Computed values

Within rev-vdW-DF2, Rh3Pt in I4/mmm, #139 is found to have a volume of 14 Å³ per atom.
Within PBEsol+D3(BJ), RbAgInF6 in C2, #5 (remark: doubtful: it includes the strain energy of another functional's geometry) is found to have an energy of formation of -2.1 eV per atom.
Zr4C2SSe in P-6m2 was studied in MACE-MPA-0 (machine-learned potential), where its elastic constant C44 equals 103.0 GPa, its Poisson's ratio (Hill average) equals 0.246, its longitudinal speed of sound in a polycrystal equals 6.747 km/s, its transverse speed of sound in a polycrystal equals 3.917 km/s and its elastic Debye temperature equals 513.0 K.
Within MACE-MPA-0 (machine-learned potential), Ti2MoGe2Si4 in C222 is found to have a volume of 15 Å³ per atom.
PtNi5 in P-6m2, #187 ((0001) plane strained biaxially by +0.75%) was studied in LDA, where its calculated band gap equals 0.0 eV.
TiIrGe in P-6m2 (-0.75% uniaxial strain along [0001]) was studied in optB88-vdW, where its volume equals 15 Å³ per atom.
Within HSE06, K2BeGeTe4 in I-4, #82 ((001) plane strained biaxially by +1%) is found to have a calculated band gap of 1.5 eV.
Within PBEsol, LiZrRuP in F-43m is found to have a volume of 14 Å³ per atom.
Within SevenNet-0 (machine-learned potential), FeCuZn6 in P4/mmm, #123 (remark: not the ground state) is found to have a lowest optical phonon at the zone centre (negative if imaginary) of 80.10 cm⁻¹.
Co10SiGe in Imm2, #44 was studied in HISS (remark: doubtful: the cell isn't fully relaxed), where its net moment equals 1.7 μB per atom.
As measured, unstrained MnGaGe (P4/nmm) has a net moment of 0.553 μB/atom (at 4.2 K, from the saturation magnetisation). MnGaGe in P4/nmm, #129 (shear strain of +0.75% between the [110] and [001] directions) was studied in GAM, where its net moment equals 1.0 μB per atom.
Within B3PW91, In5GaP6 in P3m1, #156 is found to have a calculated smallest direct gap of 1.616 eV.
Within LDA, D023 Pd3In (+1% axial strain in the [001] direction) is found to have a calculated band gap of 0.0 eV.
WMoCSi in Pmm2, #25 was studied in HSE06, where its density of states within about 0.2 eV of the Fermi level equals 0.353 states/eV per atom and its mean Fermi velocity equals 4.673 10⁵ m/s.
Hf4Nb4AlIn in Cmmm, #65 was studied in PET-OMat-S (machine-learned potential) (remark: without LO-TO splitting), where its top optical phonon equals 255 cm⁻¹.
Sc4Ga2N in I4/mmm, #139 (in the Y4Ga2N lattice) was studied in LDA, where its density of states within about 0.2 eV of the Fermi level equals 0.685 states/eV per atom.
Within PBEsol0, BeZnS2 in P3m1 is found to have a calculated smallest direct gap of 5.028 eV.
PtNiGe in P4/nmm, #129 was studied in r2SCAN+rVV10, where its density of states within about 0.2 eV of the Fermi level equals 0.141 states/eV per atom.
Within HSE06, Zn4Al in C2/m, #12 is found to have a lowest optical phonon at the zone centre (negative if imaginary) of 92.18 cm⁻¹.
Within r2SCAN, Sr4Sc4InGa3 in I4mm, #107 is found to have a density of 3.988 g/cm³, a mean distance to the nearest neighbour of 2.983 Å, a lattice constant a of 6.957 Å, a lattice constant c of 14.70 Å, a mean distance from In to its 4 nearest neighbours of 2.944 Å and a mean distance from Ga to its 4 nearest neighbours of 2.818 Å.
Within PBEsol, Sr4SbAs in P4/mmm, #123 is found to have an elastic constant C33 of 70.02 GPa, an elastic constant C44 of 12.04 GPa, a Drude plasma energy (mean over directions) of 2.948 eV, a Drude plasma energy (in the basal plane) of 2.920 eV, a Drude plasma energy (along c) of 3.003 eV and a resistivity times mean free path, ρλ (mean over directions) of 28.39 10⁻¹⁶ Ω m².
Ta2NbMo3C3 in P3m1, #156 was studied in WC, where its density of states within about 0.2 eV of the Fermi level equals 0.363 states/eV per atom.
In experiments on Cu2ZnSnSe4 (I-42m), the volume is 22.93 Å³/atom (diffraction). Cu2ZnSnSe4 in I-42m was studied in LDA, where its volume equals 22 Å³ per atom.
MnAlSi in I4mm, #107 was studied in r2SCAN, where its shear modulus (Hill average) equals 153.7 GPa, its Young's modulus (Hill average) equals 362.4 GPa, its elastic constant C11 equals 342.8 GPa, its elastic constant C12 equals 110.2 GPa and its elastic constant C13 equals 120.0 GPa.